1. trigonal Ge$_{3}$C (P3m1, trigonal), In-on-Ge substitution (In$_\text{Ge}$) (next to 4 Ge), 1 in 27: PBEsol density of states within about 0.4 eV of the Fermi level 0.229 states/eV per atom
2. orthorhombic Li$_{2}$CuO$_{2}$ (Immm, orthorhombic), F-on-O substitution (F$_\text{O}$), 25% F: PBEsol+D3(BJ) net spin moment of the cell 1 μB, largest spin moment on one atom 0.325 μB
3. NaLiC2 (C2), neutral H interstitial, 24-atom cell: PBE net spin moment of the cell 1 μB, largest spin moment on one atom 0.216 μB
4. B1 BaSe: PET-OMat-S (machine-learned potential) shear modulus (Hill average) 20.70 GPa, Young's modulus (Hill average) 51.95 GPa, elastic constant C11 78.62 GPa, elastic constant C12 13.63 GPa, elastic constant C44 15.18 GPa, Poisson's ratio (Hill average) 0.255
5. sphalerite ZnSe: PBEsol volume 22.3 Å³ per atom [measured: volume 22.76 Å³/atom (diffraction)]
6. rhombohedral Tl$_{3}$AsSe$_{3}$ (R3m, rhombohedral), (11$\bar{2}$0)-oriented surface, 9.7 Å film: PBEsol surface energy 0.26 J/m²
7. monoclinic Li$_{4}$NH (C2/c, monoclinic), C-on-N substitution (C$_\text{N}$), 1 in 4: r2SCAN substitution energy 3.76 eV
8. monoclinic Al$_{6}$PN$_{5}$ (Cm, monoclinic): PBEsol density 3.084 g/cm³, mean distance to the nearest neighbour 1.930 Å, lattice constant a 5.559 Å, lattice constant b 9.704 Å, lattice constant c 5.544 Å, β of the conventional cell 108.8 °
9. orthorhombic InGa$_{2}$As$_{2}$Sb (Imm2, orthorhombic), under -1% of biaxial strain in the (001) plane (on the ordered crystal's own axes): PBEsol lattice constant a 4.149 Å, lattice constant b 12.54 Å, lattice constant c 6.000 Å
10. Na6SbBi (P-6m2), (11-20) surface, 13.6 Å film: PBE+D3 (remark: doubtful: it includes the strain energy of another functional's geometry) surface energy 0.53 J/m²
11. monoclinic ordered In$_{0.125}$Ga$_{0.375}$Al$_{0.5}$P$_{0.75}$As$_{0.25}$ (Pm, monoclinic): PBEsol volume 21.5 Å³ per atom
12. rhombohedral LuGaO$_{3}$ (R3c, rhombohedral): r2SCAN (remark: doubtful: it includes the strain energy of another functional's geometry) formation energy -2.91 eV per atom
13. chalcopyrite CuGaTe$_{2}$ (I$\bar{4}$2d, tetragonal), (110)-oriented surface, 4.2 Å film: r2SCAN ionization potential 5.14 eV
14. trigonal ordered MoS$_{0.75}$Te$_{1.25}$ (P3m1, trigonal), Se-on-Te substitution (Se$_\text{Te}$) (site 1 of 5), 1 in 15: rev-vdW-DF2 lattice constant a 3.383 Å, mean distance from the doped site to its 3 nearest neighbours 2.553 Å, change in volume per atom -0.774 %
15. triclinic ordered Sn$_{0.375}$Si$_{0.625}$ (P1, triclinic): PBE0 calculated band gap 1.44 eV
16. rhombohedral ordered InAl$_{0.75}$Ga$_{0.25}$Se$_{3}$ (R3, rhombohedral), neutral missing In atom (v$_\text{In}$) (site 1 of 4), 40-atom cell: PBE mean outward shift of the defect site's first shell of neighbours -0.124 Å, largest shift of a host atom 0.346 Å
17. rhombohedral ordered AlP$_{0.5}$As$_{0.5}$ (R3m, rhombohedral), neutral missing Al atom (v$_\text{Al}$) (next to 1 As and 3 P), under +1.2% of biaxial strain in the (0001) plane ({111} on the underlying cubic axes), 52-atom cell, from the pure elements: PBE (remark: doubtful: it includes the strain energy of another functional's geometry) formation energy 4.61 eV
18. 1T-TiSe$_{2}$, isolated sheet, 5 layers: LDA work function 5.61 eV
19. orthorhombic In$_{2}$AlN$_{3}$ (Cmc2$_{1}$, orthorhombic), (100)-oriented surface, 15.4 Å film: PBE mean distance to the nearest neighbour 1.987 Å, distance between the film's outermost nuclei 13.50 Å, shortest distance between two atoms 1.889 Å
20. Cd4Hg2S3Se3 (P1), neutral Se vacancy (next to 3 Cd and 1 Hg), 24-atom cell, from the pure elements: SCAN (remark: doubtful: it includes the strain energy of another functional's geometry) formation energy 1.93 eV
21. CdHgS2 (Pca21): r2SCAN lattice constant a 7.249 Å, lattice constant b 8.356 Å, lattice constant c 6.821 Å, density 6.063 g/cm³, mean distance to the nearest neighbour 2.551 Å, shortest distance between two atoms 2.547 Å
22. rhombohedral RbLaO$_{2}$ (R$\bar{3}$m, rhombohedral), (11$\bar{2}$0)-oriented surface, 7.5 Å film: CHGNet 0.3.0 (machine-learned potential) surface energy 0.51 J/m²
23. Ge6Te5S, sheet: LDA formation energy 0.04 eV per atom
24. tetragonal ordered Ge$_{2}$Sn$_{0.5}$Si$_{0.5}$N$_{4}$ (I$\bar{4}$, tetragonal): RPBE mean electron effective mass 0.20 electron masses